Computed values

Within DFT (r2SCAN), BaMgBeF₆ (F4̄3m, no. 216) is found to have a ΔE_f of -3.7 eV per atom.
Within r2SCAN+rVV10, LaThBr (P3̄m1, no. 164) is found to have a mean atomic volume of 33 Å³ per atom.
Within DFT (r2SCAN), Mn₂SiO₄ (I4̄2m, no. 121) is found to have a total magnetic moment per atom of 0.0 μB per atom.
SnBr₂ (Pnma, no. 62) was studied in DFT (r2SCAN), where its electronic dielectric permittivity ε_el (r2SCAN meta-GGA) equals 5.48.
NaMnP (Pnma, no. 62) was studied in DFT (r2SCAN), where its mean atomic volume equals 18 Å³ per atom.
LuRu₃Ge₂ (P6/mmm, no. 191) was studied in DFT (r2SCAN), where its mean atomic volume equals 17 Å³ per atom.
Within r2SCAN+U, La₂VTcO₆ (R3̄, no. 148) is found to have a ΔE_f of -3.0 eV per atom.
elpasolite Rb₂KAlF₆ was studied in DFT (PBE), where its total magnetic moment per atom equals 0.0 μB per atom.
Within r2SCAN+rVV10, AgGdTe₂ (P3m1, no. 156) is found to have a crystal density of 6.82 g/cm³, an E_compound − E_competing phases of 25 meV/atom and a cohesive energy of 4.15 eV per atom. Measurements on AgGdTe2 (tetragonal, AgGdTe2 type) find a density of 7.02 g/cm³ (X-ray).
PbW₂O₇ (Fmm2, no. 42) was studied in DFT (r2SCAN), where its crystal density equals 8.80 g/cm³, its E_compound − E_competing phases equals 141 meV/atom and its cohesive energy equals 5.90 eV per atom.
LuAgS₂ (I4₁md, no. 109) was studied in r2SCANh, where its ΔE_f equals -1.5 eV per atom.
Within DFT (r2SCAN), AgBa₂InTe₄ (I4̄2m, no. 121) is found to have a ΔE_f of -1.2 eV per atom.
Gd₂MoO₆ (Ccce, no. 68) (element: Li) was studied in DFT (r2SCAN), where its avg. E_bind of interstitial Li equals 1.80 eV per atom, its mean lithium intercalation potential equals 1.80 V, its relative volume change on filling with lithium equals 4.8 %, its inserted Li per f.u. equals 1 and its E_hull of the Li-filled phase (that phase excluded from the hull) equals 27 meV/atom.
Within DFT (r2SCAN), Lu₃PdZn₂In₃ (P6̄2m, no. 189) is found to have a mean atomic volume of 21 Å³ per atom.
Within DFT (PBE), WOs₂ (Cmcm, no. 63) is found to have a total magnetic moment per atom of 0.0 μB per atom.
KVMoO₆ (Pnma, no. 62) (gap: own, wavelength: 589, thickness: 500) was studied in r2SCAN with independent particles and r2SCAN's gap, where its spread in the absorption edge across light polarizations equals 0.19 eV, its absorption coefficient at 589 nm equals 0.00 per μm, its independent-particle electronic dielectric constant equals 4.68 and its Abbe number V_d equals 12.3.
Within HSE06 (with PBE's spin-orbit coupling added), ordered HgSe₀.₂₅S₀.₇₅ (Pm, no. 6) (gap: HSE06, wavelength: 589, thickness: 500) is found to have a computed difference between the minimum direct and fundamental band gaps including spin–orbit coupling of 0.53 eV.
KCdP₇ (R3, no. 146) was studied in DFT (r2SCAN), where its total magnetic moment per atom equals 0.0 μB per atom.
Within DFT (r2SCAN), Lu₃Pt₄Si₄ (Immm, no. 71) is found to have a computed E_g of 0.0 eV.
Ga₃AsTe₃ (Cm, no. 8) was studied in r2SCAN+rVV10, where its mean atomic volume equals 28 Å³ per atom.
Within DFT (r2SCAN), TiNi₆Si (Fm3̄m, no. 225) is found to have a mean atomic volume of 11 Å³ per atom.
Within DFT (r2SCAN), SrWN₃ (P1, no. 1) is found to have a crystal density of 7.25 g/cm³ and a cohesive energy of 5.65 eV per atom.
Cs2CuSbBr6 (P3m1) was studied in HSEsol, where its mean atomic volume equals 37 Å³ per atom.
Ba₂AgSb (Fm3̄m, no. 225) was studied in DFT (r2SCAN), where its total magnetic moment per atom equals 0.0 μB per atom.
Within DFT (r2SCAN), Rb₂TlAlH₆ (Fm3̄m, no. 225) is found to have a mean atomic volume of 16 Å³ per atom.
Within DFT (r2SCAN), Tl3BS3 (C2/c) is found to have a crystal density of 6.24 g/cm³, an E_compound − E_competing phases of 27 meV/atom and a cohesive energy of 3.54 eV per atom.
Ge₃N₄ (P3̄m1, no. 164) was studied in hybrid DFT (HSE06), where its computed smallest direct gap equals 3.69 eV.
SiHBr3 (Pnma) was studied in r2SCAN+D4, where its total magnetic moment per atom equals 0.0 μB per atom.
Within hybrid DFT (HSE06), Rb₂NaHoF₆ (I4/m, no. 87) (remark: 4f levels left out) is found to have a computed E_g of 8.7 eV.
Within DFT (r2SCAN), TiCuSiP (P4/nmm, no. 129) is found to have a B_0 of 144 GPa.
Within DFT (r2SCAN), La₂Zr₂O₇ pyrochlore is found to have a Debye sound velocity of 4.29 km s⁻¹, a max. P-wave velocity V_P over all directions of 6.99 km s⁻¹, a slowest speed of sound in any crystal direction of 3.74 km s⁻¹, a characteristic acoustic impedance of the polycrystalline material of 41.7 MRayl and a κ_min (Cahill, 300 K) of 1.14 W m-1 K-1. In experiments on La2Zr2O7 (Fd-3m), the mean speed of sound is 4.126 km/s (polycrystal, 98.75% dense, ultrasonic reflection).
Pb3ZrS2 (P-3m1) was studied in DFT (r2SCAN), where its ΔE_f equals -0.9 eV per atom.